Computed values

ScFe10Si2 (Immm) / r2SCAN meta-GGA / atomic volume 12.5 A^3/atom
Ba3Ir2O9 (No. 166) / r2SCAN meta-GGA / atomic volume 14.0 A^3/atom
BeSnAsP (No. 9) / r2SCAN+rVV10 / atomic volume 20.9 A^3/atom
galena (PbS) (Fm-3m) / vdW-DF3-opt2 / atomic volume 26.4 A^3/atom [observed: volume 26.15 Å³/atom (diffraction)]